hexagonal MnCu4In (P63mc, No. 186) by r2SCAN + spin-orbit coupling → anisotropy constant K -0.039 MJ/m³, magnetic anisotropy ΔE -0.020 meV per magnetic atom
Ti3O5(OH)2 (C2/m), on the r2SCAN+rVV10 structure by G0W0 from r2SCAN → calculated band gap E_g 5.03 eV [lab value: Ti3O5(OH)2 (layered trititanate, C2/m): band gap = 3.65 eV (nanostructure, UV-vis diffuse reflectance)]